compound, symmetry, case, theory, remark, valence band maximum below the vacuum level [eV], observed
SrAu2SnS4, I222, "(100) facet, film thickness 6.5 Å", PBEsol+D3(BJ), -, 5.62, -
orthorhombic GeS, Pnma, "sheet, 2 layers", DFT-LDA, -, 5.05, "GeS (orthorhombic layered, Pnma): ionisation energy = 5.74 eV (XPS)"
Bi2SeO6, Ccce, "(110) facet, film thickness 10.7 Å", HISS+SOC, -, 7.99, -
KHBr2, P6_3/mmc, "(11-20) facet, film thickness 10.2 Å", HSE, -, 7.29, -
YScIn2N4, P4mm, "(110) facet, film thickness 11.7 Å", DFT-LDA, -, 4.28, -
Sn3O4, Pbam, "(100) surface, 10.9 Å film", GGA-PBEsol, -, 5.33, -
BaGeP2, I-42d, "(110) facet, film thickness 10.2 Å", HISS, -, 4.67, -
In2TeSe, P-3m1, "sheet, 2 layers", HSEsol, -, 5.96, -
Cs2TlVSe4, I-42m, "(100) facet, film thickness 8.4 Å", HISS, -, 6.03, -
CaCuBi, F-43m, "(110) surface, 4.7 Å film", SOGGA, -, 2.91, -
Cu2SnBr6, R-3, "nanosheet, 3-layer slab", HISS, -, 7.26, -
Tl5InS4, C2/m, "nanosheet, number of layers: 1", HSEsol, -, 4.74, -
LiNbO3-type MgTiO3, R3c, "(11-20) surface, 7.6 Å film", LDA+U, -, 6.97, -
ordered AgTe0.5S0.5, Cmc2_1, "(100) facet, film thickness 6.7 Å", DFT-LDA, -, 4.98, -
TiSn4S9Se, Cm, "nanosheet, number of layers: 1", r²SCAN+rVV10, -, 6.42, -
Sr2SeBr2, -, "substitutional Cl on the Br site (Cl(Br)) in a sheet, 1-in-14 replacement", r²SCAN+D3(BJ), doubtful, 7.03, -